Computed values

compound	symmetry	case	functional	remark	result	experiment
ordered YTa$_{0.5}$Nb$_{0.5}$Sn	P-4m2	-	HSE	-	density of states within about 0.2 eV of the Fermi energy 0.817 states/eV per atom	-
Ca$_{2}$AsI	P3m1	+1.12% shear deformation between [0001] and [1-100]	LDA	-	strain energy -0.150 meV/atom; shear stress -0.134 GPa	-
kyanite (Al2SiO5)	P-1	+2% biaxial strain in the (001) plane, other dimensions held	PET-MAD-S 1.6 (machine-learned potential)	doubtful: a label or description may not fit the structure that was computed	strain energy 9.442 meV/atom; mean in-plane stress σ$_{∥}$ (positive = tensile) 7.835 GPa	-
C7H7BrN2O	P-1	-	r2SCAN+D3(BJ)	-	Voigt–Reuss–Hill shear modulus 5.24 GPa; E$_{VRH}$ 13.90 GPa; Hill-averaged Poisson ratio 0.327	-
ScAgS$_{2}$O$_{8}$	C2/m	-	GGA-PBEsol	-	heat of formation -1.81 eV atom⁻¹	-
AgCNTe	Pnnm	-	HSE	-	calculated E$_{g}$^dir 2.817 eV; median photon energy of the optical transitions 6.531 eV	-
SrBi2PbO6	R3	on the lattice of SrBi2TiO6	SCAN	-	reflectance at 589 nm 23.92 %; refractive index at 589 nm 2.913; imaginary part of the refractive index at 589 nm 0.065; refractive index at 193 nm 1.994; imaginary part of the refractive index at 193 nm 1.677	-
Ti$_{4}$NiAg	P4/mmm	-	r2SCAN+rVV10	-	density of states within about 0.2 eV of the Fermi energy 0.654 states/eV per atom	-
NbW$_{8}$	I4/mmm	under biaxial strain of +1.5% in the (001) plane	GGA-PBEsol	-	average volume per atom 16.2 A^3/atom	-
C$_{10}$H$_{11}$NTe	P-1	under 1 GPa	rVV10	-	average volume per atom 9.8 A^3/atom	C10H11NTe (P-1) at ambient pressure: volume = 11.24 Å³/atom (294 K, diffraction)
MnFe$_{2}$Co$_{2}$	Fmm2	-	GGA-PBEsol	-	heat of formation 0.07 eV atom⁻¹	-
BiScTe$_{3}$	R3m	-	PET-OMAD-S (machine-learned potential)	-	lowest optical-branch frequency at the BZ center (negative for an imaginary mode) 40.13 1/cm	-
Cl	Cmce	-	PBEsol+D3(BJ)	-	average volume per atom 23.9 A^3/atom	volume = 27.89 Å³/atom (55 K, diffraction)
SrAu$_{2}$GeS$_{2}$Se$_{2}$	P2$_{1}$2$_{1}$2	ordered P21212 structure with 54% unlike-atom pairs	WC	-	average electron effective mass 0.35 m_e	-
HgSnSTe	P4/mmm	at 2 GPa	r²SCAN	-	average volume per atom 25.8 A^3/atom	-
InGa$_{4}$AlN$_{6}$	Pmm2	-	PET-MAD-S 1.6 (machine-learned potential)	-	incompressibility 184 GPa	-
Ti$_{4}$PtS$_{10}$	C2/m	-	GFN1-xTB (tight binding)	-	calculated E$_{g}$^dir 0.297 eV	-
In4NSb3	I222	at 2 GPa	GGA-PBEsol	-	average volume per atom 22.8 A^3/atom	-
Co$_{4}$PtMn$_{3}$	R3m	-	GGA-PBEsol	doubtful	net magnetization 0.53 Bohr magnetons per atom	-
NbPt$_{2}$Ni	I4/mmm	-	PET-OMat-S (machine-learned potential)	-	incompressibility 232 GPa	-
CaPb$_{2}$S$_{3}$	P-3m1	-	HISS	-	single-crystal elastic constant C13 44.46 GPa; single-crystal elastic constant C33 99.07 GPa; single-crystal elastic constant C44 48.17 GPa; Hill-averaged Poisson ratio 0.255; polycrystalline longitudinal elastic wave velocity v$_{l}$ 4.268 km/s; aggregate shear-wave velocity V$_{S}$ 2.449 km/s	-
In$_{4}$CuO$_{7}$	C2/m	under 4 GPa	GGA-PBEsol	-	average volume per atom 13.0 A^3/atom	-
ordered CdSe$_{0.125}$Te$_{0.875}$	Pmm2	at the lattice parameters of Hg$_{8}$SeTe$_{7}$	r²SCAN	-	Debye temperature from elastic wave velocities 163.9 K	-
Cu2CeSi2	I4/mmm, No. 139	-	GGA-PBEsol	-	unit-cell parameter a 4.032 Å; length of lattice vector c 9.702 Å; crystal density 6.809 g/cm3; mean nearest-neighbour (NN) spacing 2.507 Å	a = 4.1, c = 9.91 Å (X-ray powder diffraction)